DFT results

r²SCAN run on SrNi4O8 (space group R-3m, No. 166) (remark: doubtful: it includes the strain energy of another functional's geometry) finished: formation energy per atom = -1.4 eV atom⁻¹
PBEsol run on GdAl, thin film exposing the (110) face, around 8 angstroms thick, outermost aluminum swapped out for gallium finished: average nearest-neighbor distance = 3.084 Å, distance between the outermost atomic planes = 5.180 Å, distance from a substituted site to the nearest host atom in the film = 3.065 Å
HISS run on (010)-oriented MgZnS2 surface (space group Pnma, No. 62), film thickness 3.7 Å (remark: doubtful: the cells may differ in a second way, such as a distortion that only some of them made, so their differences needn't come from the stated change) finished: calculated band-gap energy = 4.8 eV
r²SCAN+SOC run on Hf2Ti2Al3 (space group Cmmm, No. 65), neutral Hf-on-Ti antisite defect, 28-atom cell, chemical potentials of the pure elements (remark: doubtful: it includes the strain energy of another functional's geometry) finished: ΔE_f = 0.0 eV
HSE06 run on Ta2Fe3Co (space group P63/mmc), (10-10) surface, 8.1 Å film finished: DOS within ~0.2 eV of E_F = 0.473 states/eV per atom, spin polarization around the Fermi energy = -17.09 %, highest spin magnetic moment among all atomic sites = 3.331 μB
PBEsol+DMFT run on pentlandite-type FeCo8S8, neutral S-site vacancy (5-fold site), 34 atoms/cell finished: largest lasting magnetic moment of any d shell in the paramagnetic regime = 0.513 μB, largest instantaneous d-shell magnetic moment = 1.690 μB
PBEsol run on FeGeO3 clinopyroxene (space group C2/c) finished: volume per atom = 11 Å³ per atom; vs experiment: volume 11.36 Å³/atom (diffraction)
PBEsol run on Pd6CuAl2 (space group Fmmm, No. 69) finished: formation energy per atom = -0.6 eV atom⁻¹
DD-RSH-CAM run on Cu2ZnSnO4 (space group C2/m, No. 12), neutral Zn-on-Sn antisite defect, 32 atoms/cell (remark: doubtful) finished: calculated widest gap in the density of states around E_F = 0.673 eV, calculated E_LUMO − E_HOMO = 0.000 eV
PBEsol+DMFT run on (110)-oriented NiTaO4 surface (space group I41md, No. 109), film thickness 4.6 Å finished: largest lasting magnetic moment of any d shell in the paramagnetic regime = 1.018 μB, largest instantaneous d-shell magnetic moment = 1.367 μB
PBEsol run on NaSc7C6 (space group P21, No. 4), dopants far apart finished: closest separation of the Na atom pair = 4.591 Å
HSE06 run on Ba2Mg2PbGe (space group Imma, No. 74) finished: volume per atom = 32 Å³ per atom
r²SCAN+D3(BJ)-ATM run on Pd2GeO6 (space group C2/m, No. 12), atomically thin sheet, layer number N = 1 finished: formation energy per atom = -0.8 eV atom⁻¹
PBEsol run on Zr2CoPd3Ge3 (space group Amm2) finished: formation energy per atom = -0.7 eV atom⁻¹
r²SCAN+rVV10 run on MgSc2Ni (space group P4/mmm, No. 123) finished: volume per atom = 19 Å³ per atom
PBEsol run on Y3AlN (space group Pm-3m), Co substituting for Al, 1 in 7 finished: substitution energy E_sub = 2.6 eV
r²SCAN+SOC run on SrMgCu10 (space group Pmmm, No. 47), neutral Cu-site vacancy (site 5 of 5), 24 atoms/cell finished: DOS within ~0.4 eV of E_F = 0.321 states/eV per atom
HSE06 run on TaPd14Cu (space group P4/mmm, No. 123), neutral Pd-site vacancy (site 3 of 5), 32 atoms/cell finished: DOS within ~0.4 eV of E_F = 0.675 states/eV per atom
HSE06 run on ScTl2BiS4 (space group P2/m, No. 10), P replacing S (6-fold site), 1/16 substitution finished: calculated widest gap in the density of states around E_F = 0.983 eV, calculated E_LUMO − E_HOMO = 0.000 eV
PET-OMat-S (machine-learned potential) run on BaGa3 (space group P63/mmc, No. 194) finished: elastic stiffness coefficient c11 = 50.40 GPa, elastic stiffness coefficient c12 = 51.53 GPa, elastic stiffness coefficient c13 = 12.84 GPa, elastic stiffness coefficient c33 = 77.47 GPa, elastic stiffness coefficient c44 = 10.96 GPa
HSE06 run on InAl3BAs5 (space group R3m), (11-20) surface, 3.9 Å film finished: calculated band-gap energy = 2.1 eV
EAM (force field) run on Ti5Au2Al (space group I4/mmm, No. 139) finished: Hill shear modulus = 24.46 GPa, Young's modulus (Voigt–Reuss–Hill average) = 67.87 GPa, elastic stiffness coefficient c11 = 113.9 GPa, elastic stiffness coefficient c12 = 93.89 GPa, elastic stiffness coefficient c13 = 92.09 GPa, elastic stiffness coefficient c33 = 119.7 GPa
HSE06 run on Cs2Ga2As2O, (110) film, about 8 Å thick (on the ordered crystal's own axes) finished: EA = 1.4 eV
PET-OMAD-S (machine-learned potential) run on Sr2AlGeP (space group P21/m, No. 11) finished: Hill shear modulus = 19.65 GPa, Young's modulus (Voigt–Reuss–Hill average) = 49.35 GPa, Poisson's ratio (Hill) = 0.255, isotropic aggregate V_P = 4.043 km/s, polycrystalline transverse sound velocity = 2.317 km/s, θ_D from elastic constants = 253.1 K